Simulation summary

HSE06 hybrid DFT run on Ag2CdSiS4 (Pmn2_1) finished: theoretical lowest direct bandgap = 2.21 eV, theoretical band gap in the presence of spin-orbit coupling = 2.20 eV, mass density = 4.47 g/cm3, energy relative to competing phases = -16 meV atom⁻¹; vs measured: band gap 2.56 eV (powder, diffuse reflectance)
HSE06 hybrid DFT run on thallous arsenate (P6_3) finished: theoretical lowest direct bandgap = 3.59 eV